{"compound": "OH on the bare molybdenum (110) surface", "system": "coverage 0.89 per nm², intact", "method": "rev-vdW-DF2", "remark": "the same calculation in r2SCAN+rVV10 missed its lab check", "adsorption energy E_ads (negative = exothermic) [eV]": -4.51}
{"compound": "initially clean Si(100)-p(2×2) (asymmetric dimers) with 6.8 HF/nm² added", "system": "recoil ejection of SiF3 from the surface, kick along the outward normal to the group SiF3 as a whole, which has 1 Si-Si bond to the surface and whose Si lies 1.17 Å below the highest atom, 1.18 nm² cell at 0 K, one trajectory after a recoil of 4.895 eV", "method": "r2SCAN molecular dynamics", "SiF3 displacement along the outward normal at t = 16.3 fs [Å]": 0.53, "SiF3 displacement along the outward normal at t = 34.3 fs [Å]": 1.04, "SiF3 displacement along the outward normal at t = 53.8 fs [Å]": 1.50, "SiF3 displacement along the outward normal at t = 82.3 fs [Å]": 2.01, "SiF3 displacement along the outward normal at t = 122.8 fs [Å]": 2.51}
{"compound": "gas-phase reaction WCl2(OiPr)4 → WCl(OiPr)4 + Cl", "method": "PBE0-D3(BJ)", "BDE_298 [kJ/mol]": 328.6, "entropy change of the reaction at 298 K and 1 bar [J/(mol K)]": 142}
{"compound": "amorphous InGaZnO4 with a low mass density of 4.75 g cm⁻³", "system": "Zn atom (bonded to 4 O; 2.66 Å from the defect) at interstitial H (charge +1; as a hydroxyl; nearest metals Zn at 2.3 Å, Zn at 2.4 Å, In at 2.6 Å, Zn at 2.7 Å and Ga at 2.9 Å)", "method": "r2SCAN", "remark": "such values missed their lab check; a learned potential made the glass", "C_Q(⁶⁷Zn) [MHz]": -23.6, "ηQ": 0.87}
{"compound": "the gas-phase dissociative ionization e⁻ + Mo(CO)2(NO) → Mo(CO)2 + NO⁺ + 2 e⁻", "method": "PBE0-D3(BJ)//ωB97X-D3(BJ)", "remark": "not checked against measurements; a ground state's spin is unsure", "thermodynamic energy threshold E_thr at 0 K [eV]": 12.40}
{"compound": "gas-phase reaction Hf(N(CH3)2)4 + cyclo[NHSiH2NHSiH2] → Hf(cyclo[NSiH2NHSiH2])(N(CH3)2)3 + HN(CH3)2", "system": "second reactant: a molecular model of a silazane ring of two Si; surface modeled: silicon nitride", "method": "ωB97X-D3(BJ)", "Hf-N distance (new bond, first product) [Å]": 2.07, "Mayer bond order of the new Hf-N bond in the first product": 0.97, "Hirshfeld stockholder charge on the first product's hafnium atom [e]": 0.72, "r_H–N (new bond in product 2) [Å]": 1.01, "Mayer bond order of the second product's new hydrogen–nitrogen bond": 0.98}
{"compound": "dissociation of adsorbed SiCl4 into adsorbed SiCl3 and Cl on N-covered, Si-terminated tetragonal MoSi2(112) (7.3 N nm⁻²)", "system": "1.24 nm² cell", "method": "harmonic transition-state theory on optB88-vdW//rev-vdW-DF2", "remark": "the same calculation in rev-vdW-DF2 missed its lab check on clean surfaces' barriers; the surface itself rearranges; the layer has a lower arrangement that the search missed; may include a further rebuilding of the surface", "base-10 logarithm of the forward reaction rate constant in s⁻¹ at 200 °C": 4.8, "base-10 logarithm of the forward reaction rate constant in s⁻¹ at 300 °C": 6.1, "base-10 logarithm of the forward reaction rate constant in s⁻¹ at 400 °C": 7.0}
{"compound": "gas-phase reaction CoCl2(PH3) → CoCl2 + PH3", "method": "a collision-limit estimate on CCSD(T)//PBE0-D3(BJ)", "remark": "not checked against measurements", "log10(k∞,max/s⁻¹) at 200 °C": 9.2, "log10(k∞,max/s⁻¹) at 300 °C": 10.4, "log10(k∞,max/s⁻¹) at 400 °C": 11.2}
{"compound": "gas-phase OH⁺ formation via e⁻ + Co(OH)2 → Co(OH) + OH⁺ + 2e⁻", "method": "r2SCAN-D4//ωB97X-D3(BJ)", "remark": "not checked against measurements", "thermodynamic energy threshold E_thr at 0 K [eV]": 17.29}
{"compound": "the gas-phase dissociative ionization e⁻ + MoCl4(PMe3) → MoCl3(PMe3)⁺ + Cl + 2 e⁻", "method": "r2SCAN-D4//ωB97X-D3(BJ)", "remark": "not checked against measurements", "thermodynamic energy threshold E_thr at 0 K [eV]": 9.88}
{"compound": "perfect crystal of fcc Cu", "system": "pulled normal to (310) at 0 K with the lateral lattice held and no shear, in its smallest cell, which allows no slip, tension positive", "method": "r2SCAN", "axial stress at an applied strain of 33.75% [GPa]": 23.9, "axial stress at an applied strain of 34.5% [GPa]": 23.9, "axial stress at an applied strain of 36% [GPa]": 23.9, "axial stress at an applied strain of 39% [GPa]": 23.7, "axial stress at an applied strain of 42% [GPa]": 23.4}
{"compound": "reaction Rh(acac)(cod)* → Rh(acac)* + cod* on Rh(211) precovered with 11.2 H per nm²", "system": "1.78 nm² cell, acac: acetylacetonate, cod: 1,5-cyclooctadiene", "method": "harmonic transition-state theory on RPBE//rev-vdW-DF2", "remark": "a lower path may have been missed; only an estimate, as no saddle converged; may be too fast, as any rise to the separated fragments isn't counted; the reactant is unbound in this method, so this means little", "base-10 logarithm of the forward reaction rate constant in s⁻¹ at 200 °C": 4.6, "base-10 logarithm of the forward reaction rate constant in s⁻¹ at 300 °C": 6.1, "base-10 logarithm of the forward reaction rate constant in s⁻¹ at 400 °C": 7.1}
{"compound": "2H-WS2", "system": "Er-for-W substitution (Er_W)", "method": "DD-RSH-CAM", "remark": "this method missed its lab check", "most positive thermodynamically stable charge state [e]": 0.00}
{"compound": "Co(0001) with one atom added on the surface", "system": "reaction Co(Me2amd)* → Co(Me2amd)(g) (Me2amd = N,N'-dimethylacetamidinate) at the added Co atom (originally bonded to 3 Co), 1.31 nm² cell", "method": "rev-vdW-DF2//r2SCAN+rVV10", "remark": "not checked against measurements; a state may be metastable", "etch product desorption energy [eV]": 4.29}
{"compound": "LiIr intermetallic", "space_group": "No. 187", "method": "r2SCAN", "a [Å]": 2.6487, "length of lattice vector c [Å]": 4.3648, "experiment": "a = 2.649, c = 4.397 Å (diffraction)"}
{"compound": "a-In–Ga–Zn–O with cation ratio In:Ga:Zn = 2:1:1", "system": "O atom (bonded to 1 Ga and 2 Zn at 1.83 to 1.93 Å), defect-free, quenched sample 3", "method": "LAK on r2SCAN geometries", "remark": "such values missed their lab check; a learned potential made the glass", "¹⁷O quadrupolar coupling constant C_Q [MHz]": 4.45}
{"compound": "gaseous Mo(CO)(CNMe)⁺", "system": "sextet, cation of: carbonyl(methyl isocyanide)molybdenum", "method": "ωB97X-D3(BJ)", "net Hirshfeld charge on the Mo atom [e]": 0.53, "Hirshfeld charge of the carbonyl ligand [e]": 0.16, "Hirshfeld charge on the methyl isocyanide ligand [e]": 0.31, "integrated spin density on the Mo atom (Hirshfeld partitioning)": 4.58, "unpaired spin population on the carbon monoxide ligand from Hirshfeld analysis": 0.25, "Hirshfeld spin population on the methyl isocyanide ligand": 0.17}
{"compound": "atomic H adsorbed on a free monolayer of h-BN", "system": "coverage 0.74 per nm²", "method": "r2SCAN+rVV10", "remark": "not checked against measurements", "adsorption energy E_ads (negative = exothermic) [eV]": -0.07, "adsorption energy referenced to half a gas-phase H2 molecule [eV]": 2.26}
{"compound": "reaction CHOH* → CH* + OH* on Ni-terminated δ-Ni2Si(100) (axes b < a < c)", "method": "rev-vdW-DF2", "C-O separation at the saddle point for the dissociating bond [Å]": 2.01, "magnitude of the TS imaginary frequency with the slab atoms held fixed [cm⁻¹]": 301, "q_Bader(ads) at the TS [e]": -0.99, "ZPE correction to Ea,fwd [eV]": -0.08}
{"compound": "alpha-quartz SiO2", "space_group": "P3221", "system": "Al on Si's site next to interstitial H, charge -1, spin 1/2, about C1 symmetry, nucleus: Si with 4 O at 1.57 to 1.63 Å, 3.52 Å from the atom with the most spin", "method": "PBEsol on HSE06 geometries", "remark": "this charge is never the stable one", "integrated spin magnetization in the atom's Voronoi volume [electrons]": 0.004}
{"compound": "2H-WSe2 (space group P63/mmc) with Ta replacing 3.12% of the W atoms (5.0×10²⁰ cm⁻³)", "system": "bulk layered crystal, periodic array of neutral dopants, at the undoped r2SCAN+rVV10 lattice, no spin-orbit coupling", "method": "LAK on r2SCAN+rVV10 geometries", "remark": "not checked against measurements; the sampled k-points may miss some valleys", "VBM position above EF in the charged, jellium-compensated undoped cell with the same hole count [eV]": 0.265}
{"compound": "OH-covered Cu2O(100) (5.6 bridging OH per nm²), a model for native Cu oxide", "system": "reaction [C4H9O3P]H* + MoCl5 → [C4H9O3P]MoCl4* + HCl at a full inhibitor layer of butylphosphonic acid (bound by BuPO3H2 + OH* → PC4H10O3* + H2O; 5.6 per nm²), less one molecule per cell,, 1.43 nm² cell", "method": "HSE06-D3(BJ)//r2SCAN+rVV10", "remark": "not checked against measurements; from a constrained structure, not a true saddle; its electronic state is in doubt; the adsorbed precursor is ionized, so this holds only at about one per cell; the reference layer relaxed to a lower form; the true top may be higher", "transition-state energy relative to the adsorbed state [eV]": 1.54}
{"compound": "reaction AlH(CH3)2* → Al(CH3)2* + H* on Al-terminated θ-CuAl2(001) precovered with 6.8 CH3 per nm²", "system": "1.46 nm² cell", "method": "optB88-vdW//rev-vdW-DF2", "remark": "the same calculation in rev-vdW-DF2 missed its lab check on clean surfaces' barriers; the surface itself rearranges; the layer rearranges into a higher form than its reference, and a lower one may exist; the barrier may be too high, as the path starts above the reactants' lowest state", "activation energy (Ea) relative to the adsorbed reactant state [eV]": 0.64, "reverse reaction barrier with respect to separately adsorbed products [eV]": 0.33}
{"compound": "gas-phase proton-transfer reaction SiHCl3 + HI → SiHCl2I + HCl", "method": "PBE0-D3(BJ)//ωB97X-D3(BJ)", "heat of reaction ΔH at 298 K [kJ/mol]": 15.3}